{"compound": "K2YO6I", "space_group": "Fm-3m", "method": "PBEsol", "calculated direct band gap [eV]": 2.253}
{"compound": "GeSi6C", "space_group": "#160", "system": "at 10 GPa", "method": "r2SCAN", "relative change in volume ΔV/V0 [%]": -7.956}
{"compound": "Pt", "space_group": "Fm-3m", "system": "+3% uniaxial strain along [001]", "method": "WC", "average volume per atom [Å^3/atom]": 15.2, "observed": "unstrained Pt (Fm-3m): volume = 15.08 Å³/atom (diffraction)"}
{"compound": "Sr6GeO8", "space_group": "#225", "method": "PBEsol", "incompressibility [GPa]": 96}
{"compound": "MgSiPSb", "space_group": "#24", "system": "in the MgSiPAs lattice", "method": "PBEsol", "frequency of the lowest Γ-point optical mode (negative values denote imaginary frequencies) [1/cm]": -25.52}
{"compound": "AuLaS2", "space_group": "#11", "method": "HSE06", "calculated direct band gap [eV]": 2.275}
{"compound": "CuCa2SrN", "space_group": "#123", "method": "PET-OMAD-S (machine-learned potential)", "average volume per atom [Å^3/atom]": 23.4}
{"compound": "TaSn2ScO6", "space_group": "#38", "method": "r2SCAN", "calculated density [g cm⁻³]": 6.711, "avg. NN distance rNN [Å]": 1.987, "unit-cell edge length a [Å]": 7.992, "length of lattice vector b [Å]": 5.861, "cell parameter along the c axis [Å]": 5.909, "average nearest-neighbor distance at the 3-coordinate Sn site [Å]": 2.241}
{"compound": "V4In2CO", "space_group": "P-3m1", "method": "r2SCAN", "near-Fermi-level density of states (DOS, window half-width ≈ 0.2 eV) [states/eV per atom]": 0.675}
{"compound": "Ru4TaCN4", "space_group": "#156", "system": "in the TaMo4CN4 lattice", "method": "PBEsol+SOC", "calculated band gap Eg [eV]": 0.00}
{"compound": "Ga2AsSb", "space_group": "#25", "method": "r2SCAN", "remark": "without LO-TO splitting", "highest Γ-point phonon frequency [1/cm]": 258}
{"compound": "VSeBr", "space_group": "P21/m", "system": "at 4 GPa", "method": "MN15-L", "maximum site-projected spin moment [Bohr magnetons]": 2.155}